Q: What does HSE06 give for K2Se3S22 [C2]?
A: The computed least direct gap is 2.52 eV.

Task: estimate the a fit to the RPA's screening (on r2SCAN's bands) result for KC2PO4N4H6 [Fdd2].
Answer: inverse range of the screening 1.37 Å⁻¹

Task: estimate the r2SCAN+rVV10 result for Cd4Al6Te13 [I-43m].
Answer: net moment 0.00 μB/atom

Task: estimate the r2SCAN+rVV10 result for CaHg10TcTe4S8 [P1].
Answer: bulk modulus 38 GPa

Q: What does r2SCAN give for Ba2OTe [P4/nmm]?
A: The energy of formation is -2.49 eV/atom.

Task: estimate the r2SCAN+U result for Ca11CuCo8Ge12O48 [C2].
Answer: bulk modulus 143 GPa

Task: estimate the r2SCAN result for YAsO4 [P4/nbm].
Answer: energy of formation -2.56 eV/atom

Task: estimate the HSEsol result for half-Heusler MgNiSb.
Answer: net moment 0.00 μB/atom

Q: What does r2SCAN give for a neutral missing O atom (V_O) in stillwellite-type BaBAsO5 (in the oxygen-rich limit)?
A: The defect formation energy is 2.25 eV.

Task: estimate the an optimally tuned hybrid (PBE-based, with a spin-orbit correction) result for InAsO4 [Pbcn].
Answer: computed excess of the least direct gap over the band gap, by the optimally tuned hybrid 0.02 eV

Task: estimate the r2SCAN result for the (11-28) surface of CaSe [P63/mmc].
Answer: surface energy 0.63 J/m2

Task: estimate the r2SCAN result for Cd2PCl [I-42d].
Answer: energy of formation -0.59 eV/atom

Q: What does r2SCAN+rVV10 give for Ca2Sc2O5 [R-3m]?
A: The shear modulus is 56 GPa and the Young's modulus is 150 GPa.

Task: estimate the r2SCAN result for Fe2PdAu [P4mm].
Answer: volume 14.3 Å³/atom

Task: estimate the HSE06 result for calcium ferrite-type CaAl2O4.
Answer: static permittivity 11.3

Task: estimate the PBEsol result for Mg2TiVRh4 [Fd-3m].
Answer: bulk modulus 187 GPa

Q: What does r2SCAN give for Sr16HgHf7O32 [P2/m]?
A: The volume is 15.3 Å³/atom.

Task: estimate the r2SCAN result for Fe6GeB2 [Immm].
Answer: elongation of the equilibrium shape 1.04, flatness of the equilibrium shape 1.03, share of the equilibrium shape on its main form of face 32 %, mean surface energy of the equilibrium shape 1.95 J/m², formation energy of a 5 nm particle 0.064 eV per atom and sphericity of the equilibrium shape 0.96

Task: estimate the r2SCAN result for the (10-14) surface of NaYS2 [R-3m].
Answer: ionization energy 5.40 eV

Q: What does r2SCAN give for La2RuOs3 [R-3m]?
A: The density is 13.68 g/cm³, the cohesive energy is 6.49 eV/atom and the states at Fermi level is 1.069 per eV per atom.

Q: What does r2SCAN give for Mg2CdP2 [I-42d]?
A: The volume is 22.6 Å³/atom.

Q: What does r2SCAN+rVV10 give for interstitial H in CuInTe2 [I-42d] (remark: in a cell of 8 atoms)?
A: The binding energy of one added H atom is -1.33 eV and the volume that one added H atom takes up is -1.6 Å³.

Task: estimate the r2SCAN result for Ti4Co7Ge(01-11) surface [P-3m1].
Answer: surface energy 2.36 J/m2

Task: estimate the r2SCAN result for Zr4C2O [C2/m].
Answer: computed band gap 0.00 eV

Task: estimate the r2SCAN result for the (100) surface of Lu2W3O12 [Pbcn].
Answer: ionization energy 8.29 eV

Task: estimate the r2SCAN result for Sr5La2Pd17 [Cmm2].
Answer: shear modulus 32 GPa and Young's modulus 87 GPa

Q: What does r2SCAN give for Mg2In2O5 [Pbam]?
A: The net moment is 0.00 μB/atom.

Experiment gives VO (Fm-3m) a volume of 8.74 Å³/atom (diffraction).
Task: estimate the r2SCAN+U result for VO [Cmcm].
Answer: volume 10.0 Å³/atom

Task: estimate the r2SCAN result for Sr2MgFeSi4O12 [I4].
Answer: energy of formation -2.92 eV/atom

Q: What does r2SCAN give for VWO5 [Pnma] (remark: the magnetic order is undecided)?
A: The largest atomic moment is 0.68 μB, the magnetisation is 0.13 T and the lead of parallel spins over the best other order is 0.0 meV per magnetic atom.

Q: What does r2SCAN give for Cu3In5Sb2S6 [I-43m]?
A: The density is 5.12 g/cm³, the energy above competing phases is 79 meV/atom and the cohesive energy is 3.36 eV/atom.

Q: What does r2SCAN give for BaPd2Cd2 [I4/mmm]?
A: The density is 7.94 g/cm³, the energy above competing phases is 39 meV/atom, the cohesive energy is 2.99 eV/atom and the states at Fermi level is 0.34 per eV per atom.